First-principles data

Crystal  Space group  Theory  Mean atomic volume [Å³ per atom]  measured
ZrNb2  I4/mmm  r2SCAN  20  -
MgAg2Zn9  R-3m  r2SCAN  15  -
MnCs2H6  P63mc  r2SCAN  19  -
NpPtCs2O6  I4/mmm  r2SCAN  19  -
Cu9Mn3Ce2P7  P-6  r2SCAN  15  volume 14.88 Å³/atom (173 K, diffraction)
K3OsO6H2  P21/m  r2SCAN  14  -
Bi3Se4  R-3m  r²SCAN+rVV10  29  volume 29.67 Å³/atom (diffraction)
Ni2Gd  Fd-3m  r2SCAN  15  -
Fe3V2WP6O24  R3  r²SCAN+U  12  -
YBaBSe4  P21/m  r²SCAN+rVV10  25  -
In3Ti2Hf4N3  C2/c  r2SCAN  16  -
La2GeSi  Pmc21  r2SCAN  26  -